C8H6N2O2S4 (space group P-1, triclinic), pressure: 1.5 GPa / r²SCAN+D3(BJ) / volume 11 Å³/atom; vs lab value: C8H6N2O2S4 (P-1) at ambient pressure: volume 12.81 Å³/atom (298 K, diffraction)
In4NAs3 (space group P3m1, trigonal), ε_[0001] = +2%, uniaxial / GFN1-xTB (tight binding) / energy relative to the unstrained cell 2.491 meV/atom / uniaxial stress, positive in tension 1.384 GPa
Ir6MnTi (space group P-6m2, hexagonal) / TPSS / density of states within about 0.2 eV of the Fermi level 0.791 states/eV per atom / spin polarisation near the Fermi level 37.19 % / largest spin moment on one atom 2.288 μB
Co4P4Se3S (space group R3, rhombohedral) / SCAN0 / calculated smallest direct gap 3.224 eV